rock-salt lutetium monotelluride; PBE+D3; DOS within ~0.2 eV of E_F 0.557 states/eV per atom; average band velocity magnitude at E_F 8.135 10⁵ m/s
lead(II) sulfide, two-dimensional crystal; GGA-PBEsol; lowest optical phonon frequency at Γ (imaginary shown as negative) 38.03 1/cm
B3 Lu1 O6 [C2, #5]; MACE-MPA-0 (machine-learned potential); formation enthalpy -2.93 eV per atom
Cr2 Ga3 Sr1 [Cmcm, #63]; GGA-PBE; a 10.52 Å; b-axis lattice constant 8.594 Å; cell parameter along the c axis 5.058 Å
CdHg5Te6 [P31m], +2.25% shear strain between [1-100] and [0001]; MACE-MPA-0 (machine-learned potential); energy relative to the unstrained structure 0.651 meV atom⁻¹; shear stress component 0.252 GPa
ordered Cd0.5Hg0.5Te [P3m1, #156]; Stillinger-Weber (force field); mean atomic volume 33.8 Å3/atom
scandium aluminate [Pm-3m, #221]; LDA; theoretical E_g 1.42 eV
KCu4As2 [R-3m], +1.5% biaxial strain in the (0001) plane; PET-OMAD-S (machine-learned potential); mean atomic volume 17.9 Å3/atom
Cs3 Nb1 O8 [I-42m, #121]; GGA-PBEsol (remark: without LO-TO splitting); highest-frequency Γ mode without LO–TO splitting 910 1/cm; vs expt.: highest zone-centre phonon 835 cm⁻¹ (powder, room-temperature Raman)
ordered Sn0.5Ge1.5SiN4 [Pm, #6]; GGA-PBE; theoretical smallest direct gap 2.210 eV
Al2NP [P3m1], -1.2% uniaxial strain along [1-100]; GGA-PBE; mean atomic volume 15.2 Å3/atom
Fe3 Ni5 Pt4 [Amm2, #38], under biaxial strain of +3% in the (010) plane; GGA-PBEsol; theoretical E_g 0.00 eV
lutetium niobate [P-4m2, #115]; PW91 (remark: doubtful); average electron effective mass 0.59 m_0
AlB3P4 [Pmm2]; PBE+D3(BJ); mean atomic volume 16.8 Å3/atom
ordered Ba0.5Sr0.5TiO3 [Cm, #8], under biaxial strain of +0.8% in the (010) plane; GGA-PBEsol; a 5.638 Å; b-axis lattice constant 5.565 Å; cell parameter along the c axis 7.954 Å; mass per unit volume 5.544 g cm⁻³; mean NN distance 2.051 Å; shortest Ba nearest-neighbour distance 2.773 Å
MgY2CrO6 [P21/c]; PBE+U; a 5.289 Å; b-axis lattice constant 5.613 Å; cell parameter along the c axis 9.263 Å; lattice parameter β (conventional cell) 124.8 degrees
NbWTi2O8 [P2/m]; PET-OMAD-S (machine-learned potential); compression modulus 231 GPa
AgSi4 [Fmmm]; LDA; DOS within ~0.4 eV of E_F 0.333 states/eV per atom
B2 VFe; GGA-PBE; mean atomic volume 11.9 Å3/atom; vs expt.: volume 12.32 Å³/atom (diffraction)
Al1 Ga2 Lu1 O6 [R3, #146]; GGA-PBEsol; mass per unit volume 7.025 g cm⁻³; mean NN distance 1.945 Å; a 5.108 Å; cell parameter along the c axis 13.73 Å; average Lu-site bond length (6 nearest neighbors) 2.216 Å
Ba1 Cu1 [P63/mmc, #194]; PBE+SOC; DOS within ~0.2 eV of E_F 0.661 states/eV per atom
Sn3GeO8 [Immm], +1.5% biaxial strain in the (100) plane; GGA-PBEsol; orientationally averaged effective hole mass (harmonic average) 1.409 m_0; energy relative to the unstrained structure 4.289 meV atom⁻¹; average in-plane stress (σ_xx + σ_yy)/2 (tensile > 0) 4.207 GPa
Mg1 Mn1 O1 S1 [Cm, #8], +3.6% [100] uniaxial strain; PBEsol+U; maximum spin magnetic moment on a single atom 4.140 Bohr magnetons
Co1 Mn4 Ni5 [P4/mmm, #123]; GGA-PBE; DOS within ~0.2 eV of E_F 0.906 states/eV per atom; near-E_F spin polarization -67.13 %; maximum spin magnetic moment on a single atom 3.555 Bohr magnetons